Computed values

Ce3Sn [Pm-3m] was studied in DFT-r2SCAN, where its net magnetization equals 0.82 μ_B/atom.
Within DFT (LDA), Nb2W2Se7Te [Cm] (+3% biaxial strain in the (100) plane, other dimensions held) (remark: doubtful) is found to have a DOS within ~0.4 eV of EF of 0.461 states/eV per atom.
tetragonal NbRu (+1% strain along [110], no Poisson relaxation) was studied in DFT-r2SCAN, where its DOS within ~0.2 eV of EF equals 1.079 states/eV per atom and its mean magnitude of the group velocity on the Fermi surface equals 4.891 10⁵ m/s.
HfSi6C7 [R3m] was studied in SevenNet-0+D3(BJ) (machine-learned potential), where its B0 equals 221 GPa.
Within SevenNet-0+D3(BJ) (machine-learned potential), Ga5PAs4 [R3m] is found to have an elastic Debye temperature θD of 273.5 K.
InGaAlP3 [P3m1] was studied in PBEsol+D3, where its average volume per atom equals 21.8 Å³/atom.
In2Ga3N5 [R3m] ((0001) in-plane biaxial strain of +2%) was studied in DFT-PBEsol, where its computed E_gap equals 0.19 eV. In the lab, In2Ga3N5 (alloy, P63mc) shows a band gap of 2.05 eV (film, optical transmission).
PbSnBi2 [R3m] was studied in PBE+D3(BJ), where its average volume per atom equals 42.9 Å³/atom.